DFT results

Formula; Space group; System; Theory; Remark; Highest Γ-point phonon frequency [cm⁻¹]; measured
TiScMg; P3m1; in the unit cell of MgScZr; HSE06; without LO-TO splitting; 235; -
PdLaSi; I4₁md; ε = +2.25% along [110], all other strain components zero; PET-OMat-S (machine-learned potential); without LO-TO splitting; 281; -
ordered Sc₀.₄In₀.₂Al₀.₄N; R3̄m; -; PBEsol; without LO-TO splitting; 709; -
CuI; P-3m1; -; vdW-DF3-opt1; without LO-TO splitting; 169; CuI (F-43m): highest zone-centre phonon 126 cm⁻¹ (300 K, inelastic neutron scattering)
ScPdNi4; F-43m; +3% uniaxial strain along [110], other dimensions held; r2SCAN; without LO-TO splitting; 345; -
Cd₄Zn₂SeTe₅; P3m1; biaxially strained by +3% in the (0001) plane, cell otherwise fixed; Stillinger-Weber (force field); without LO-TO splitting; 274; -
Zr₂HfO₆; Cm; -; PBEsol; without LO-TO splitting; 760; -
SnHgS; Pmn2₁; -; PBEsol; without LO-TO splitting; 247; -
Ga₆InAs₇; I4̄m2; -; PBEsol; without LO-TO splitting; 273; -
ordered AlP₀.₄As₀.₆; I4̄m2; external pressure of 1.5 GPa; PBEsol; without LO-TO splitting; 448; -
AlTa₃C₂ MAX phase; -; uniaxial [11̄00] strain of +0.5%; PET-OMAD-S (machine-learned potential); without LO-TO splitting; 653; -
Ca₂HFCl₂; P4̄m2; -; optPBE-vdW; without LO-TO splitting; 931; -
stannite Cu2MnSnSe4; I-42m; +2% biaxial strain in the (001) plane; r2SCAN; without LO-TO splitting; 219; -
MoTiSe₄; P6̄m2; -; GFN1-xTB (tight binding); "doubtful: it relaxed to a cell whose proportions differ from the given one's by over 8%; without LO-TO splitting"; 276; -
Zr3SSeTe4; P3m1; +2% biaxial strain in the (0001) plane, other dimensions held; rVV10; without LO-TO splitting; 256; -
W₃Ru₂C₂N₃; P6̄m2; -; MACE-MPA-0 (machine-learned potential); without LO-TO splitting; 450; -
ordered Cd₀.₂₅Hg₀.₅Zn₀.₂₅S; Cm; ε = -1.5% along [100], all other strain components zero; PBEsol; without LO-TO splitting; 320; -
InYCu; P6₃/mmc; -; r2SCAN; without LO-TO splitting; 191; -
InWHf₂; P4/mmm; -; HSE06; without LO-TO splitting; 176; -
InLaS₂; R3̄m; -; optB88-vdW; without LO-TO splitting; 236; -
B₄PAs₂Sb; Pmm2; biaxially strained by +0.5% in the (100) plane; r2SCAN; without LO-TO splitting; 726; -
sulfuryl dichloride; Fdd2; -; PET-OMat-S+D3(BJ) (machine-learned potential); without LO-TO splitting; 1341; -
AlB₂P₂As; Imm2; -; SevenNet-0 (machine-learned potential); without LO-TO splitting; 640; -
Bi₂In₄Ba; C2/m; -; HSE06; without LO-TO splitting; 129; -